{"compound": "2H epsilon-gallium selenide", "system": "two-dimensional (2D) nanosheet, 4 layers", "method": "LDA", "theoretical band gap [eV]": 0.91, "measured": "GaSe (trilayer, P-6m2): band gap 2.3 eV (few layers, film, 3 layers, scanning tunnelling spectroscopy)"}
{"compound": "niobium (Nb)", "system": "(110) thin film, about 9 Å thick, with Ti for the outermost Nb", "method": "PBE", "theoretical band gap [eV]": 0.00}
{"compound": "2H-silicon carbide", "system": "(10-10)-oriented surface, 16.0 Å film, hydrogen-capped", "method": "r2SCAN", "theoretical band gap [eV]": 2.91, "measured": "bulk SiC (2H, P63mc): band gap 3.3 eV (indirect)"}
{"compound": "Al₂PAs", "space_group": "Cm, #8", "method": "PBE", "theoretical band gap [eV]": 1.50}
{"compound": "BaSnS₂", "space_group": "P2₁/c, #14", "system": "(010)-oriented surface, 18.0 Å film", "method": "PBE", "theoretical band gap [eV]": 1.72, "measured": "bulk BaSnS2 (monoclinic, P21/c): band gap 2.4 eV"}
{"compound": "Sn₅ZnO₆", "space_group": "Pm, #6", "system": "two-dimensional (2D) nanosheet, 2 layers", "method": "r2SCAN+D3(BJ)", "theoretical band gap [eV]": 1.37}
{"compound": "cubic sodium bismuthide", "system": "(110)-oriented surface, 16.1 Å film", "method": "PBEsol", "theoretical band gap [eV]": 0.00, "measured": "Na3Bi (6-layer polytype, P63/mmc): band gap 0.07 eV (film, 3 layers, 4.5 K, scanning tunnelling spectroscopy)"}
{"compound": "ZnCdSc4O8", "space_group": "R3m", "method": "PBE", "theoretical band gap [eV]": 3.35}
{"compound": "wurtzite GaP", "space_group": "P63mc", "system": "(11-20) surface, 7.7 Å film", "method": "HSE06@PBE", "theoretical band gap [eV]": 2.43, "measured": "GaP (wurtzite, P63mc): band gap 2.13 eV (nanostructure, 4 K)"}
{"compound": "thortveitite-type cadmium pyrovanadate", "system": "(110)-oriented surface, 11.1 Å film", "method": "PBE0", "theoretical band gap [eV]": 4.91}
{"compound": "LiAg", "space_group": "P4/mmm", "method": "revPBE", "theoretical band gap [eV]": 0.00}
{"compound": "Cu₂ZnPbS₄", "space_group": "I-4, #82", "system": "(100)-oriented surface, 11.1 Å film", "method": "revPBE+D3(BJ)", "theoretical band gap [eV]": 0.00}